Crystal & Symmetry & Case & measured & Method & Remark & Result \\
\hline
GeS & #186 & two-dimensional (2D) nanosheet, 1 layer & GeS (Pnma): electron affinity 4.11 eV (photoemission ionisation energy minus band gap) & HSE06 & doubtful & E_vac − E_CBM 3.91 eV \\
B4UW & #65 & - & - & PBEsol & doubtful & largest on-site spin moment 0.509 Bohr magnetons \\
H3NaO2 & #61 & - & - & LC-ωPBE & - & computed widest gap in the density of states around EF 11.76 eV; computed occupied-unoccupied gap 11.76 eV \\
Ge7V10 & #162 & - & - & r2SCAN & - & electronic DOS in a window of about ±0.4 eV centered on the Fermi energy 0.726 states/eV per atom \\
Ag5BiMg4(110) slab & #123 & 7.1 Å film & - & r2SCAN & - & surface energy 0.73 J/m² \\
GaIn3P3Sb(010) slab & #38 & 16.7 Å film & - & r2SCAN & - & valence band maximum below the vacuum level 4.70 eV \\
Pb5S2SeTe2 & #12 & neutral selenium-on-lead antisite (next to 2 S, 1 Se and 3 Te), 30-atom cell & - & LDA & - & computed occupied-unoccupied gap 0.122 eV \\
fergusonite GdNbO4 & - & substitutional ruthenium on the niobium site, 1 in 4 & - & HSE06 & - & largest on-site spin moment 6.944 Bohr magnetons \\